Calculated properties

Crystal & Symmetry & System & Method & Remark & Result & expt. \\
\hline
(100) In3Sc2 surface & P4/m, tetragonal & 17.7-Å-thick slab & HSE & doubtful: it includes the strain energy of another functional's geometry & surface energy σ 1.05 J/m^2 & - \\
(10-10) Zn4Au3Rh2 surface & P-3m1, trigonal & 11.1-Å-thick slab & r²SCAN+SOC & - & density of states N(E) averaged over approximately EF ± 0.2 eV 0.372 states/eV per atom & - \\
In2ScNaCl6 & R3, rhombohedral & neutral In self-interstitial (In(i)), 30 atoms per supercell & DD-RSH-CAM & doubtful: the run may have ended in a false, metastable or unconverged electronic or spin state & calculated largest Eg near the Fermi energy 1.576 eV; calculated highest occupied to lowest unoccupied eigenvalue gap 0.000 eV; total magnetization of the cell 0.500 Bohr magnetons; largest atomic spin magnetic moment 0.069 Bohr magnetons & - \\
GaCoRuGe & F-43m, cubic & - & r²SCAN+rVV10 & - & average volume per atom 12.6 Å³ per atom & - \\
Cu2Ni2Co & P-3m1, trigonal & Pd on the Co site (Pd(Co)), 1/7 substitution & HSEsol & doubtful: the cells may be in different spin or electronic states, so their differences needn't come from the stated change & density of states N(E) averaged over approximately EF ± 0.4 eV 0.275 states/eV per atom; degree of spin polarisation around EF -24.15 %; total magnetization of the cell 24.02 Bohr magnetons; largest atomic spin magnetic moment 2.160 Bohr magnetons & - \\
Ca2InGaN2 & P4mm & - & HSE & doubtful & density of states N(E) averaged over approximately EF ± 0.4 eV 0.083 states/eV per atom & - \\
Sn4Cu11Ni & Pmm2, orthorhombic & neutral C interstitial (C(i)), 32-site supercell, all Δμ = 0 relative to the elemental phases & HSE & doubtful: it includes the strain energy of another functional's geometry & formation enthalpy 3.34 eV & - \\
Al2Ga3As4Sb & Cm, monoclinic & - & GGA-PBEsol & - & electron effective mass m* 0.05 mₑ & - \\
(101) Al4AuSc5 surface & P4/mmm, tetragonal & 9.9-Å-thick slab & BEEF-vdW & doubtful: it includes the strain energy of another functional's geometry & surface energy σ 1.56 J/m^2 & - \\
(10-10) GaIn2As2Sb surface & P-3m1, trigonal & 10.2-Å-thick slab & GGA-PBEsol & - & surface energy σ 0.44 J/m^2 & - \\
GeTe (germanium(II) telluride) & C2/m, monoclinic & - & M06-SX & - & calculated energy band gap 0.00 eV & GeTe (R3m): optical gap = 0.8 eV (crystalline, approximate absorption edge, probably Burstein-shifted above the true gap) \\
CdSe (cadmium(II) selenide) & Fm-3m, cubic & Ru on the Cd site (Ru(Cd)), 6.25% Ru doping & GGA-PBEsol & - & calculated highest occupied to lowest unoccupied eigenvalue gap 0.000 eV & - \\
V2CrMn & P4/mmm & Zn substituting for Mn, 1 in 8 & GGA-PBEsol & - & substitutional energy 1.36 eV & - \\
Au2CaGe2 & I4/mmm, tetragonal & As on the Ge site (As(Ge)), 1/10 substitution & AM05 & doubtful: it includes the strain energy of another functional's geometry & substitutional energy 0.10 eV & - \\
AgPd2Sb & - & slab cut parallel to the (110) plane, around 9 Å in thickness, indices relative to the ordered structure's axes, outermost Ag exchanged for Au & mBEEF & - & calculated energy band gap 0.00 eV & - \\
HfPd5In4 & P4/mmm & (101) surface, 9.7 Å film & HSE & - & work function Φ 4.47 eV & - \\
behoite (BeH2O2) & - & - & r²SCAN & - & cell length a 4.507 Å; b lattice parameter 4.634 Å; c-axis length 6.958 Å & a = 4.53, b = 4.621, c = 7.048 Å (diffraction, on the paper's own axes) \\
AlGaAu2Ca & P4/nmm, tetragonal & neutral Al-site vacancy (V(Al)), 30-site supercell, all Δμ = 0 relative to the elemental phases & GGA-PBEsol & - & formation enthalpy 1.83 eV & - \\
RhIrY5O12 & C2, monoclinic & - & SevenNet-0 (machine-learned potential) & - & Voigt–Reuss–Hill shear modulus 51.77 GPa; Young's modulus E in the Hill approximation 138.3 GPa; maximum phonon frequency at Γ (simulation cell) 598.6 cm^-1; ΔE_mix vs. C2/m Y5Ir2O12 and C2/m Y5Rh2O12 -11.18 meV/atom; isotropic Poisson ratio (VRH) 0.336; polycrystalline P-wave velocity 5.896 km/s & - \\
V2TiC2 & R-3m, rhombohedral & - & r²SCAN+D3(BJ) & - & calculated energy band gap 0.00 eV & - \\
In2PSb & C2 & (100) surface, 17.5 Å film & r²SCAN+D3(BJ)-ATM+SOC & - & EA 4.07 eV & - \\
Ni3PdCa2As4 & P-4m2, tetragonal & In on the Pd site (In(Pd)), 1/4 substitution & DFT-LDA & doubtful: it includes the strain energy of another functional's geometry & substitutional energy 1.37 eV & - \\
(010) BiCu2Ba2S5 surface & C2/m, monoclinic & 6.0-Å-thick slab & r²SCAN+D3(BJ)-ATM & - & surface energy σ 0.78 J/m^2 & - \\
GaTlK2F6 & R-3, rhombohedral & Br on the F site (Br(F)), 1/18 substitution & r²SCAN & - & calculated largest Eg near the Fermi energy 4.953 eV; calculated highest occupied to lowest unoccupied eigenvalue gap 4.953 eV & - \\